| Compound | Space group | Functional | Result | lab value |
|---|---|---|---|---|
| GdYAs2 | R-3m, No. 166 | PET-OMat-S (machine-learned potential) | lowest optical-branch frequency at the BZ center (negative for an imaginary mode) 104.1 cm-1 | - |
| LiBa4Nb3O12 | Im-3m, No. 229 | SevenNet-0 (machine-learned potential) | ΔE_f -2.81 eV per atom | - |
| K2PtI6 | P4/mnc | rSCAN | computed E_g 0.99 eV | band gap 1.36 eV (powder) |
| Zr2Cu3AgGe4 | C222, No. 21 | DFT (PBEsol) | DOS within ~0.2 eV of E_F 0.339 states/eV per atom | - |